Computed values

## CsF4Gd (Pnma, No. 62)
PBE+U results
largest spin moment on one atom: 6.840 μB

## EuFe6Sn6 (Cmcm, No. 63)
PBE+U results
largest spin moment on one atom: 6.750 μB

## B3GdO6 (C2/c, No. 15)
PBE+U results
largest spin moment on one atom: 6.840 μB

## FeNiO2 (C2/m, No. 12), biaxial ε∥ = +2%, (100) plane
GGA-PBE results
largest spin moment on one atom: 3.350 μB
energy relative to the unstrained cell: 3.445 meV/atom
mean in-plane stress, positive in tension: 3.081 GPa

## FeGe2Na5O8 (C2, No. 5)
PBE+U results
largest spin moment on one atom: 4.220 μB

## AlAs2CoO6 (Pmm2, No. 25)
LDA results
largest spin moment on one atom: 2.797 μB

## Ni3O6Te (R3, No. 146), biaxial ε∥ = -3%, (0001) plane
SCAN results
largest spin moment on one atom: 1.666 μB
measured: unstrained Ni3O6Te (R3): ordered moment 2.03 μB (for Ni, neutron powder diffraction)

## CaFeSi2O6 (C2/c), spins alternating (001) planes
GGA-PBE results
largest spin moment on one atom: 3.769 μB

## C6MnPd20Ti2 (Fm-3m, No. 225)
GGA-PBE results
largest spin moment on one atom: 3.910 μB

## Fe4Mn3O12Sn (C2/m, No. 12)
r²SCAN results
largest spin moment on one atom: 4.040 μB

## Gd2O2Se (P-3m1)
HSE03 results
largest spin moment on one atom: 6.849 μB

## AsAuMn (P4/nmm, No. 129), keeping the CuMnAs lattice
r²SCAN+rVV10 results
largest spin moment on one atom: 3.671 μB

## Pd2V4O9F2 (C2/m)
PBE+U results
largest spin moment on one atom: 1.400 μB

## NiO6Ti2Zn (R3, No. 146)
GGA-PBEsol results
largest spin moment on one atom: 1.493 μB

## F9K3V2 (P-62c, No. 190)
PBE+U results
largest spin moment on one atom: 1.890 μB

## Al2MnO4 spinel (Fd-3m, No. 227)
PBEsol+U results
largest spin moment on one atom: 4.609 μB
measured: ordered moment 3.7 μB (spinel, for Mn, neutron diffraction)

## spinel CoCr2O4
rSCAN results
largest spin moment on one atom: 2.823 μB

## AlBi2FeO6 (Amm2, No. 38)
RPBE results
largest spin moment on one atom: 3.581 μB

## Nb2O9SrV2 (Aea2, No. 41)
r²SCAN results
largest spin moment on one atom: 1.790 μB

## Na3P2V (Ibam, No. 72)
GGA-PBE results
largest spin moment on one atom: 0.180 μB

## Cu4Cr3NiO8 (C2/m)
PBE+U results
largest spin moment on one atom: 2.980 μB

## Mn4O3S3 (R32, No. 155)
PBE+D2 results
largest spin moment on one atom: 3.614 μB

## inverse spinel Ga2NiO4 (Imma, No. 74)
r²SCAN results
largest spin moment on one atom: 1.660 μB

## AgF4Ni (Cmmm, No. 65)
WC results
largest spin moment on one atom: 1.063 μB